According to r2SCAN meta-GGA, TaW (P3m1) has an electronic DOS in a window of about ±0.2 eV centered on the Fermi energy of 0.822 states/eV per atom. At the r2SCAN meta-GGA level, SiNi3 (Pm-3m, #221) (remark: doubtful) shows an electronic DOS in a window of about ±0.2 eV centered on the Fermi energy of 0.459 states/eV per atom. At the GGA-PBE level, CsCl-type AlSc ((111)-plane biaxial strain: +4.5%, cell clamped out of plane) shows an electronic DOS in a window of about ±0.2 eV centered on the Fermi energy of 0.518 states/eV per atom, a Fermi velocity averaged over the Fermi surface of 4.482 10⁵ m/s, an E_strain of 45.89 meV per atom and a mean in-plane stress σ∥ (positive = tensile) of 7.583 GPa. According to rVV10, PtCrS4 (P2/m, #10) (ε_biax = +3% in the (100) plane) has an electronic DOS in a window of about ±0.2 eV centered on the Fermi energy of 0.426 states/eV per atom, a spin polarization P close to the Fermi level of 33.03 %, a maximum local spin moment of 2.457 μ_B, an E_strain of 15.37 meV per atom and a mean in-plane stress σ∥ (positive = tensile) of 4.416 GPa. According to DFT-LDA, Lu2AsBi (R-3m, #166) has an electronic DOS in a window of about ±0.2 eV centered on the Fermi energy of 0.193 states/eV per atom and a Fermi velocity averaged over the Fermi surface of 6.953 10⁵ m/s. At the DFT-LDA level, SnNbSe2Te2 (P-6m2, #187) (under 3 GPa) shows an electronic DOS in a window of about ±0.2 eV centered on the Fermi energy of 0.498 states/eV per atom. At the DFT-LDA level, NbTaC2 (R-3m, #166) (keeping the HfNbC2 lattice) shows an electronic DOS in a window of about ±0.2 eV centered on the Fermi energy of 0.361 states/eV per atom and a Fermi velocity averaged over the Fermi surface of 7.047 10⁵ m/s. At the DFT-LDA level, Pt2InAs (Pmn21) shows an electronic DOS in a window of about ±0.2 eV centered on the Fermi energy of 0.289 states/eV per atom. According to rev-vdW-DF2, Sn2Cu3Ni3 (Pm, #6) (ε_[100] = +2%, uniaxial) has an electronic DOS in a window of about ±0.2 eV centered on the Fermi energy of 0.509 states/eV per atom. According to DFT-LDA, CaSn2AsBi (P3m1, #156) has an electronic DOS in a window of about ±0.2 eV centered on the Fermi energy of 0.568 states/eV per atom. According to GGA-PBEsol, Ni3Mo (Pmmn, #59) (keeping the TaNi3 lattice) has an electronic DOS in a window of about ±0.2 eV centered on the Fermi energy of 0.856 states/eV per atom. According to r2SCAN meta-GGA, GaInSb2 (C2/m) has an electronic DOS in a window of about ±0.2 eV centered on the Fermi energy of 0.363 states/eV per atom and a Fermi velocity averaged over the Fermi surface of 10.60 10⁵ m/s. At the AM05 level, Cu2FCl (P4/mmm, #123) (remark: doubtful) shows an electronic DOS in a window of about ±0.2 eV centered on the Fermi energy of 0.046 states/eV per atom. According to GGA-PBE, CdAs (P63/mmc, #194) has an electronic DOS in a window of about ±0.2 eV centered on the Fermi energy of 0.584 states/eV per atom, a Fermi velocity averaged over the Fermi surface of 6.604 10⁵ m/s and a relative total energy (Pbca phase taken as zero) of 234.7 meV per atom. According to DFT-LDA, a 2D sheet of ReTiS4 has an electronic DOS in a window of about ±0.2 eV centered on the Fermi energy of 0.316 states/eV per atom. At the DFT-LDA level, Al4NbTi (Amm2, #38) shows an electronic DOS in a window of about ±0.2 eV centered on the Fermi energy of 0.647 states/eV per atom. At the GGA-PBE level, NbHfCN (P4/mmm, #123) shows an electronic DOS in a window of about ±0.2 eV centered on the Fermi energy of 0.352 states/eV per atom, a Fermi velocity averaged over the Fermi surface of 7.964 10⁵ m/s, a Voigt–Reuss–Hill shear modulus of 182.2 GPa, a VRH Young's modulus of 450.8 GPa, a stiffness matrix element C11 of 543.7 GPa and a stiffness matrix element C12 of 213.8 GPa. At the vdW-DF2 level, NiPtSi (F-43m, #216) (ε_biax = -1.5% in the (110) plane) shows an electronic DOS in a window of about ±0.2 eV centered on the Fermi energy of 0.485 states/eV per atom and a Fermi velocity averaged over the Fermi surface of 5.880 10⁵ m/s. According to GGA-PBEsol, Al2B2N3P (Cm, #8) has an electronic DOS in a window of about ±0.2 eV centered on the Fermi energy of 0.132 states/eV per atom. At the r2SCAN meta-GGA level, TiNbC2 (R-3m) (+1.8% shear strain between [1-100] and [11-20]) shows an electronic DOS in a window of about ±0.2 eV centered on the Fermi energy of 0.302 states/eV per atom, a Fermi velocity averaged over the Fermi surface of 6.462 10⁵ m/s, an E_strain of 2.370 meV per atom and a shear stress component of 3.911 GPa. According to DFT-LDA, purple gold (Al2Au) (keeping the AuGa2 lattice) has an electronic DOS in a window of about ±0.2 eV centered on the Fermi energy of 0.303 states/eV per atom and a Fermi velocity averaged over the Fermi surface of 11.00 10⁵ m/s. At the MS2 level, Ga6PdNa (P4/mmm, #123) shows an electronic DOS in a window of about ±0.2 eV centered on the Fermi energy of 0.306 states/eV per atom. According to GGA-PBEsol, ZnMg3 (Pm-3m, #221) has an electronic DOS in a window of about ±0.2 eV centered on the Fermi energy of 0.409 states/eV per atom and a Fermi velocity averaged over the Fermi surface of 10.83 10⁵ m/s. Measurements on unstrained MnGe (B20 cubic, P213) find an ordered moment of 1.83 μB (for Mn, 10 K, neutron powder diffraction). At the GGA-PBE level, MnGe (P213) (-0.75% biaxial strain in the (001) plane) shows an electronic DOS in a window of about ±0.2 eV centered on the Fermi energy of 0.410 states/eV per atom, a spin polarization P close to the Fermi level of -27.11 % and a maximum local spin moment of 2.291 μ_B.